Formula; Space group; Case; Functional; Result
TaW2ReS8; Cm; -; vdW-DF3-opt2; "calculated density 7.62 g cm⁻³; signed distance to the hull of all other phases (positive above) -14 meV/atom"
ScNiB4; Cmmm; pH: 7; a Pourbaix diagram (r²SCAN, with tabulated energies of ions and oxides); "Pourbaix decomposition energy at pH 7 and 0 V 2.37 eV atom⁻¹; mole fraction of constituent elements other than O and H leached or evolved as gas at 0 V, pH 7 67 %; volume ratio of oxygen-containing solid products to the parent phase at pH 7 and 0 V 0.6"
orthorhombic CuAl2PN4(100) surface; Pmc21, No. 26; -; r2SCAN meta-GGA; surface energy σ 2.21 J/m^2
orthorhombic Ba4Cu3O6(O2); Cmcm, No. 63; -; r2SCAN meta-GGA; "maximum local moment m_max 0.47 μ_B; net magnetization 0.00 T; ferromagnetic stabilization energy relative to the lowest competing magnetic order -77 meV per magnetic atom"
tetragonal K2PtO4; I4/mmm, No. 139; -; r2SCAN meta-GGA; theoretical minimum direct band gap 0.45 eV
orthorhombic PbInF7; Pmmn, No. 59; -; HSE06+D3; V/N 20.9 Å³/atom
tetragonal vanadium pentoxide (V2O5); P4122, No. 91; -; HSE06 hybrid DFT; magnetic moment 0.00 μ_B/atom
trigonal GeSiO4; P3121, No. 152; -; r2SCAN meta-GGA; "shear modulus 35 GPa; tensile modulus 83 GPa"